Computed values

Formula; Space group; Case; Method; Remark; Result; experiment
triclinic Ge5SiSn6; P1, no. 1; neutral missing germanium atom (site 4 of 5), 24-atom cell, chemical potentials of the pure elements; rev-vdW-DF2; doubtful: it includes the strain energy of another functional's geometry; E_form 1.98 eV; -
monoclinic F6HfK2; C2/c, no. 15; -; SevenNet-l3i5 (machine-learned potential); -; formation energy -3.50 eV/atom; -
trigonal As2Ga3InSb2; P3m1, no. 156; neutral missing gallium atom (site 2 of 3), 32-atom simulation cell, +1.6% equibiaxial strain parallel to (0001); PW91; doubtful; cell spin magnetic moment 0.964 μ_B; -
α-O3W; P4/ncc, no. 130; (100) slab, 7.9-Å-thick slab; DFT-PBEsol; -; surface energy σ 0.91 J m-2; -
BiSbS3; R3m; -; HSE06@PBE; -; calculated minimum direct band gap 0.814 eV; -
monoclinic GeO6Ti2; C2, no. 5; -; PBE+U; doubtful; CBM effective mass 1.67 m_e; -
HfZrO4; I41/a; N substituting for O, 12.5% N; DFT-PBEsol; -; "cell spin magnetic moment 1 μ_B; largest local magnetic moment (spin contribution) 0.608 μ_B"; -
rhombohedral Sb2Se3; -; neutral missing selenium atom (6-fold site), 35-atom simulation cell; PBE+D3(BJ); -; calculated gap between the highest occupied and lowest unoccupied levels 0.000 eV; -
Ag2IBr; P4/nmm; (100) surface, 4.3 Å film; DFT-PBE; -; "mean distance to the closest neighbouring atom 2.716 Å; separation of the film's two opposite outermost atomic planes 4.583 Å; smallest interatomic separation 2.613 Å"; -
C14 Laves phase Re2Zr; -; -; PET-MAD-S 1.6 (machine-learned potential); -; atomic volume 17.5 A^3/atom; -
monoclinic MoSi4W; C2/m, no. 12; (100) slab, 3.9-Å-thick slab; DFT-PBEsol; -; "mean distance to the closest neighbouring atom 2.490 Å; separation of the film's two opposite outermost atomic planes 2.450 Å; smallest interatomic separation 2.450 Å"; -
HgZn2SeTe2; Imm2; (100) surface, 4.3 Å film; DFT-PBEsol; -; VBM depth below vacuum 5.34 eV; -
rhombohedral AlGaPSb; R3m, no. 160; (11-20) slab, 6.1-Å-thick slab; PET-MAD-S 1.6 (machine-learned potential); -; surface energy σ 0.71 J m-2; -
orthorhombic AlAs3Sc2; Immm, no. 71; (001) slab, 11.5-Å-thick slab; DFT (LDA); -; workfunction 4.27 eV; -
L12 PtNi3; Pm-3m; (111) surface, 4.2 Å film; PW91; doubtful: it includes the strain energy of another functional's geometry; surface energy σ 2.10 J m-2; -
monoclinic Hf2O8SiTi; Pm, no. 6; -; MACE-MPA-0 (machine-learned potential); -; atomic volume 11.5 A^3/atom; -
orthorhombic NbO8Sc2Ta; C222, no. 21; -; DFT-r2SCAN; -; formation energy -3.42 eV/atom; -
tetragonal IrMn; P4/mmm, no. 123; -; MACE-MPA-0 (machine-learned potential); -; atomic volume 13.7 A^3/atom; volume = 13.53 Å³/atom (diffraction)
rhombohedral MgO2Zn; R-3m, no. 166; -; HSE06@PBE; -; calculated minimum direct band gap 4.846 eV; MgO2Zn (alloy, P63mc): band gap = 4.5 eV (film)
rhombohedral Sb2SnTe4; R-3m, no. 166; two-dimensional structure, 2 monolayers; DFT-HSE06; -; E_vac − E_CBM 4.25 eV; -
r-BN; R3m, no. 160; two-dimensional structure, 4 monolayers; HSE06@PBE; doubtful; VBM depth below vacuum 6.68 eV; -
rock-salt NZr; Fm-3m, no. 225; (001) slab, 15.9-Å-thick slab; WC; doubtful: it includes the strain energy of another functional's geometry; surface energy σ 1.69 J m-2; -
monoclinic MoS6W2; Cm, no. 8; two-dimensional structure, 2 monolayers; PBE+D3(BJ); doubtful; VBM depth below vacuum 5.26 eV; -
orthorhombic BFeNi; Ima2, no. 46; neutral nickel-on-iron antisite, 24-atom simulation cell; DFT-PBEsol; -; "average outward breathing displacement of the defect's nearest neighbours 0.002 Å; greatest distance moved by any host atom 0.039 Å"; -